[HISS] calcium thioaluminate (No. 66): calculated band gap = 5.35 eV [lab value: CaAl2S4 (Fddd): band gap = 4.83 eV (single crystal, 13 K, optical absorption)]
[SCAN] BaWO3 (No. 221): formation energy = -2.57 eV per atom
[r²SCAN] RhAsSe (P213), -1.5% biaxial strain in the (111) plane (remark: without LO-TO splitting): highest zone-center phonon frequency = 285 cm⁻¹
[SCAN+rVV10] NaBiSn2O6 (No. 44): volume = 12.7 Å³ per atom
[MS-PBEl] CdLaAuGa (No. 216): density of states within about 0.2 eV of the Fermi level = 0.380 states/eV per atom
[r²SCAN] SrPtGe3 (No. 107), at 5 GPa: density of states within about 0.2 eV of the Fermi level = 0.305 states/eV per atom
[vdW-DF-cx] GaAl2P2Sb (No. 119), at 2 GPa: calculated smallest direct gap = 1.054 eV
[PBEsol+D3(BJ)] Mg8SeSTe6 (No. 6): volume = 30.1 Å³ per atom
[HSE] Ba2Ag2AsSb (No. 187): elastic Debye temperature = 228.4 K
[HSE] TiCoSi (No. 189) (remark: doubtful: it includes the strain energy of another functional's geometry): formation energy = -0.64 eV per atom
[GGA-PBEsol] NbAl2Mn3 (P4/mmm): density of states within about 0.2 eV of the Fermi level = 0.863 states/eV per atom, spin polarisation near the Fermi level = -81.89 %, shear modulus (Hill average) = 83.47 GPa, Young's modulus (Hill average) = 216.7 GPa, elastic constant C11 = 279.9 GPa, elastic constant C12 = 137.6 GPa
[GGA-PBEsol] ScCN2F (No. 63): lowest optical phonon at the zone centre (negative if imaginary) = 126.8 cm⁻¹, mean electronic relative permittivity = 5.132, long-wavelength refractive index (mean over directions) = 2.265
[GW (G0W0 from r2SCAN)] LiYC (No. 216): calculated smallest direct gap = 1.304 eV
[HSE] ZrTiZn4 (F-43m): formation energy = -0.30 eV per atom
[HSE] Mg2PbGeP4 (No. 82): formation energy = -0.27 eV per atom
[optB88-vdW] HfSn2Te6 (No. 148), at 2 GPa: volume = 31.8 Å³ per atom
[GGA-PBEsol] InGaO3 (No. 161), (0001) in-plane biaxial strain of +1.5%: calculated band gap = 1.51 eV [lab value: unstrained InGaO3 (β-Ga2O3 type, C2/m): band gap = 3.3 eV (approximate)]
[HISS] Cd4TaNbN6 (No. 5): calculated smallest direct gap = 2.643 eV, shear modulus (Hill average) = 39.51 GPa, Young's modulus (Hill average) = 107.6 GPa, Poisson's ratio (Hill average) = 0.362, longitudinal speed of sound in a polycrystal = 4.873 km/s, transverse speed of sound in a polycrystal = 2.266 km/s
[GGA-PBEsol] CdAlSbSe (No. 160), (0001) in-plane biaxial strain of -3%: volume = 27.4 Å³ per atom
[HSE] Ga2AlInP4 (Amm2): volume = 21.7 Å³ per atom
[r²SCAN] Fe3As2 (No. 164), lattice parameters set to Ru3As2 values: density of states within about 0.2 eV of the Fermi level = 0.816 states/eV per atom, spin polarisation near the Fermi level = -40.96 %, largest spin moment on one atom = 3.158 μB
[PBEsol on HSE06 bands+SOC] Sc3GaN4 (No. 139), at 2.5 GPa: electron mobility at 300 K (mean over directions) = 292.3 cm²/(V s), electron mobility at 300 K (in the basal plane) = 389.4 cm²/(V s), electron mobility at 300 K (along c) = 98.06 cm²/(V s), hole mobility at 300 K (mean over directions) = 153.1 cm²/(V s), hole mobility at 300 K (in the basal plane) = 166.5 cm²/(V s), hole mobility at 300 K (along c) = 126.4 cm²/(V s)
[MACE-MPA-0 (machine-learned potential)] HfRh2Pt (No. 123): bulk modulus = 223 GPa
[SCAN] Hf2NiAl3 (No. 166): density of states within about 0.2 eV of the Fermi level = 0.786 states/eV per atom